Within HSE06+D3, C26H8Br2F14N2O4 in P-1 is found to have a calculated band gap of 2.55 eV.
Within DFT (LDA), TiNi3SiGe in P-6m2 (at 6 GPa) is found to have a calculated band gap of 0.00 eV.
Zr2Nb2Cr6CoNi in P2/m was studied in HSEsol, where its calculated band gap equals 0.00 eV.
Within PBEsol+DMFT, FeCoAl in P3m1 is found to have a calculated band gap of 0.00 eV.
Ca3Ag2Ga in P4/mmm ((100)-plane biaxial strain: -2%) was studied in HISS, where its calculated band gap equals 0.00 eV.
Within hybrid DFT (HSE06), zinc telluride in F-43m is found to have a calculated band gap of 2.15 eV. When it is measured, the band gap is 2.26 eV (bulk).
Within hybrid DFT (HSE06), TiNi6Ga in P4/mmm is found to have a calculated band gap of 0.00 eV.
Pt4Se7Te in P3m1 was studied in DFT (LDA) (remark: doubtful: it relaxed to a cell whose proportions differ from the given one's by over 8%), where its calculated band gap equals 0.00 eV.
Within hybrid DFT (HSE06), B1 magnesium selenide (at 2 GPa) is found to have a calculated band gap of 2.71 eV. When MgSe (zincblende, F-43m) at ambient pressure is measured, the band gap is 4.0 eV.
Within GW (G0W0@PBEsol), C12H16NiO2S8 in P-1 is found to have a calculated band gap of 1.72 eV.
Within DFT (PBEsol), Pb4SnS5 in R-3m (under +2.25% shear between [11-20] and [1-100]) is found to have a calculated band gap of 0.00 eV. Measurements on unstrained Pb0.8Sn0.2S (alloy, Pnma) find a band gap of 1.22 eV (295 K, diffuse reflectance).
ZnBe4SeTe4 in Imm2 was studied in MS1, where its calculated band gap equals 2.09 eV.
K2InYI6 in R3 was studied in vdW-DF-C09, where its calculated band gap equals 2.59 eV.
CoNiAl3 in Imm2 ((100)-plane biaxial strain: +0.5%) was studied in DFT (PBEsol), where its calculated band gap equals 0.00 eV.
Within hybrid DFT (HSE06), Sc3InGaN5 in Imm2 (-4.5% biaxial strain in the (001) plane) is found to have a calculated band gap of 1.67 eV.
Al3GaN3P in Cm was studied in PBE0, where its calculated band gap equals 1.92 eV.
Within DFT (LDA), GaAl3N2P2 in P3m1 (under biaxial strain of +1.5% in the (11-20) plane, other dimensions fixed) is found to have a calculated band gap of 0.00 eV.
MgInCoCl6 in P312 was studied in HSE12s, where its calculated band gap equals 1.53 eV.
Within hybrid DFT (HSE06), Hg2Pb4SeTe5 in P3m1 is found to have a calculated band gap of 0.56 eV.
Within SCC-DFTB+LJ (tight binding), C34H44 in P-1 (at 1.5 GPa) is found to have a calculated band gap of 1.86 eV.
Within LAK, PdIn2F5 in P4/mmm (under biaxial strain of +2% in the (001) plane, other dimensions fixed) is found to have a calculated band gap of 0.00 eV.
Within hybrid DFT (HSE06), B7N2P3As2 in R3m is found to have a calculated band gap of 1.00 eV.
Within hybrid DFT (HSE06), fluorite-type AuIn2 (ε_[111] = +1.5%, uniaxial) is found to have a calculated band gap of 0.00 eV. Experiment gives unstrained AuIn2 (Fm-3m) a band gap of 0 eV (a metal, no gap).
Cu2AgSn6 in C2/m (on the lattice of Au2AgSn6) was studied in DFT (LDA), where its calculated band gap equals 0.00 eV.
Within hybrid DFT (HSE06), Pb3SnS2Se2 in Pmm2 (ε_[100] = +1%, uniaxial) is found to have a calculated band gap of 0.39 eV.
Ti3Si5C8 in P3m1 ((11-20)-plane biaxial strain: -1%) was studied in TASK, where its calculated band gap equals 1.28 eV.
Within r2SCAN+rVV10, InB2N3 in P-6m2 is found to have a calculated band gap of 0.00 eV.
Within DFT (PBEsol), Mg4Sb2N in I4/mmm is found to have a calculated band gap of 0.00 eV.
WTa2S2Se4 in P3m1 was studied in HSEsol, where its calculated band gap equals 0.00 eV.
Within hybrid DFT (HSE06), In3AlP4 in R-3m (ε_[0001] = -1.5%, uniaxial) is found to have a calculated band gap of 0.00 eV. Experiment gives In3AlP4 (alloy, P63mc) a band gap of 2.05 eV (nanostructure, 300 K, cathodoluminescence).
Within PBEsol+D3(BJ), SrCaCu4O4 in I-4m2 (+6.75% shear strain between [100] and [001]) (remark: doubtful: the cells may differ in a second way, such as a distortion that only some of them made, so their differences needn't come from the stated change) is found to have a calculated band gap of 1.54 eV.
Within HSE03, Pt2Al3 in P-3m1 is found to have a calculated band gap of 0.00 eV.